How well do first-principles methods describe sillimanite (Al2SiO5)?

Band gap. Experiment gives 9.1 eV (single crystal, XPS valence edge plus core-level electron energy loss onset). Calculations give 5.15 eV with AM05, 5.08 eV with LDA, 5.07 eV with PBE+D3, 5.96 eV with SCAN, 9.37 eV with DD-r²SCANH, 5.92 eV with r²SCAN+rVV10, 9.55 eV with DD-RSH-CAM, 5.09 eV with PBE, 7.07 eV with HSE06, 8.69 eV with GW (G0W0@r²SCAN), 7.15 eV with mBJ, 5.93 eV with rSCAN, 5.96 eV with r2SCAN and 4.99 eV with PBEsol.

Static dielectric constant. Experiment gives 9.3 (sillimanite), 11 (sillimanite, at 1 MHz), 9.29 (sillimanite) and 4.8 (sillimanite, radio frequency). Calculations give 7 with HSE06 and 6.98 with r2SCAN.

Density. In the lab it is 3.23 g/cm³ (sillimanite), 3.2 g/cm³ (sillimanite) and 3.25 g/cm³ (sillimanite, 293 K). Calculations give 3.26 g/cm³ with SCAN, 3.26 g/cm³ with r²SCAN+rVV10, 3.214 g/cm³ with PBEsol, 3.24 g/cm³ with r2SCAN, 3.24 g/cm³ with HSE06 and 3.132 g/cm³ with PBE.

Grüneisen parameter at 300 K. In the lab it is 0.771 (sillimanite, 298 K). Calculations give 0.59 with r²SCAN, quasi-harmonic to first order.

Debye temperature. Experiment gives 772 K (sillimanite, from elastic constants). Calculations give 812 K with r²SCAN, from the elastic constants and 819 K with r2SCAN.